Simulation summary

Compound; Symmetry; Case; Theory; Remark; Result; experimental value
Sn3PtS4Se2Te2; P1; -; rVV10; -; frequency of the lowest Γ-point optical mode (negative values denote imaginary frequencies) 52.44 cm⁻¹; -
SnAuAgIn; P42/mmc; -; r2SCAN+SOC; -; DOS within ~0.2 eV of EF 0.385 states/eV per atom; -
Hf4GeSi; I422; -; r2SCAN; -; "DOS within ~0.2 eV of EF 0.368 states/eV per atom; isotropically averaged Drude plasma energy 3.642 eV; in-plane Drude plasma frequency 2.883 eV; Drude ħω_p (c-axis component) 4.813 eV; orientation-averaged ρλ product 19.47 10⁻¹⁶ Ω m²; in-plane ρλ product 28.70 10⁻¹⁶ Ω m²"; -
LaBr3; Cmcm; -; rVV10; -; average volume per atom 31.2 Å^3/atom; LaBr3 (P63/m): volume 30.98 Å³/atom (diffraction)
MgYScPt2; I-4m2; +1% (001) biaxial strain; r2SCAN; -; frequency of the lowest Γ-point optical mode (negative values denote imaginary frequencies) 57.70 cm⁻¹; -
K2SeS; P63mc; -; LDA; -; average volume per atom 28.8 Å^3/atom; -
Ba3Mg3Pd3Zn2Cd; Cm; -; r2SCAN+SOC; doubtful: it includes the strain energy of another functional's geometry; BaMgPdZn–BaMgPdCd mixing energy (R3m endmembers as reference) 1.932 meV per atom; -
RaGa2H6; R3m; -; PBEsol; -; E_f -0.10 eV/atom; -
Cu3Au-type Pd3Sn; -; -; PBEsol; -; Γ-point frequency of the computational cell's topmost phonon branch 215.4 cm⁻¹; -
3R-MoS2; R3m; +1% uniaxial strain along [0001]; HSE06+D3(BJ); -; computed lowest direct band-gap energy E_dir 2.181 eV; -
InGaAsSb; I2_12_12_1; -; r2SCAN; without LO-TO splitting; highest optical phonon frequency at Γ 233 cm⁻¹; -
CaWO4; I4_1/a; -; HSE06; -; computed energy gap 5.71 eV; -